{"compound": "TiVPd4", "space_group": "C2/m", "method": "r²SCAN", "bulk modulus [GPa]": 193}
{"compound": "RbZnCdBO3Cl2", "space_group": "R3", "system": "at 0.5 GPa", "method": "HSE06", "computed band gap [eV]": 4.76}
{"compound": "Si7C5Ge2", "space_group": "R3m", "system": "at 4 GPa", "method": "r2SCAN+rVV10", "lattice constant a [Å]": 3.001, "lattice constant c [Å]": 68.25, "density [g/cm³]": 3.761, "mean distance to the nearest neighbour [Å]": 1.942, "shortest distance from C to its first shell of neighbours [Å]": 1.841, "longest distance from C to its first shell of neighbours [Å]": 1.901}
{"compound": "In2O3", "space_group": "C2/m", "system": "biaxially strained by -3% in the (001) plane", "expt.": "unstrained In2O3 (cubic, Ia-3): electron mass = 0.3 m_e", "method": "r²SCAN", "mean electron mass [m_e]": 0.17}
{"compound": "VFe3", "space_group": "I4/mmm", "method": "PBEsol", "remark": "doubtful", "volume [Å³/atom]": 11.3}
{"compound": "MnCo3", "space_group": "P4/mmm", "expt.": "Co0.75Mn0.25 (alloy, Fm-3m): saturation moment per atom = 0.5 μB (magnetisation)", "method": "LDA", "net moment [μB/atom]": 1.82}
{"compound": "C10H16N2O3S4", "space_group": "C2/c", "method": "HSE06+D3(BJ)", "computed band gap [eV]": 3.85}
{"compound": "ReW3S4Se4", "space_group": "Imm2", "method": "GFN1-xTB (tight binding)", "remark": "doubtful: it relaxed to a cell whose proportions differ from the given one's by over 8%", "density of states within about 0.4 eV of the Fermi level [states/eV per atom]": 0.220}
{"compound": "WMoPt2", "space_group": "Cmmm", "method": "PBEsol", "transverse speed of sound in a polycrystal [km/s]": 2.957, "elastic Debye temperature [K]": 397.8}
{"compound": "SiSe2", "space_group": "Ibam", "method": "N12", "hole mass (harmonic mean over directions) [m_e]": 1.613}
{"compound": "Pb6CdS7", "space_group": "I4/mmm", "system": "+0.5% biaxial strain in the (001) plane", "method": "PET-OMAD-S (machine-learned potential)", "energy relative to the unstrained cell [meV/atom]": 0.517, "mean in-plane stress, positive in tension [GPa]": 0.656}
{"compound": "Cs2Rb2HgSb2", "space_group": "R-3m", "system": "biaxially strained by +2% in the (0001) plane", "method": "PBEsol+D3", "hole mass (harmonic mean over directions) [m_e]": 1.217}
{"compound": "FrK2AgAu2Sb2", "space_group": "C2/m", "method": "r²SCAN", "mean electron mass [m_e]": 0.25}
{"compound": "scheelite-type BaWO4", "system": "I41/a starting geometry", "method": "r2SCAN50", "computed smallest direct gap [eV]": 9.549}
{"compound": "NbMo4", "space_group": "C2/m", "method": "AM05", "density of states within about 0.2 eV of the Fermi level [states/eV per atom]": 0.530}
{"compound": "Mg2CdI6", "space_group": "C2/m", "system": "at 2 GPa", "method": "LDA", "mean electron mass [m_e]": 0.44}
{"compound": "BeMnS2", "space_group": "I-42d", "system": "at 3 GPa", "method": "HSE06", "computed band gap [eV]": 3.82}
{"compound": "Pd8Li", "space_group": "I4/mmm", "method": "r²SCAN", "volume [Å³/atom]": 14.6}
{"compound": "CaHF", "space_group": "P4/nmm", "method": "r²SCAN", "volume [Å³/atom]": 13.4}
{"compound": "Hf4BN3", "space_group": "Pm-3m", "method": "AM05", "Poisson's ratio (Hill average)": 0.218, "longitudinal speed of sound in a polycrystal [km/s]": 6.081, "transverse speed of sound in a polycrystal [km/s]": 3.650, "elastic Debye temperature [K]": 527.0}
{"compound": "Cu6PbWSe8", "space_group": "F-43m", "method": "HSE06", "energy of formation [eV/atom]": -0.37}
{"compound": "1T-SnSe2", "space_group": "P-3m1", "system": "-0.75% biaxial strain in the (10-10) plane", "expt.": "unstrained SnSe2 (CdI2 type, P-3m1): smallest direct gap = 1.97 eV (single crystal, 77 K, allowed direct transitions, optical absorption edge)", "method": "LDA", "computed smallest direct gap [eV]": 1.062}
{"compound": "PbZn3S4", "space_group": "R3m", "system": "on the lattice of PbZn3Se4", "method": "r²SCAN", "hole mass (harmonic mean over directions) [m_e]": 0.555}
{"compound": "RbLa2TlSe4", "space_group": "P-6m2", "method": "HSE06", "volume [Å³/atom]": 33.3}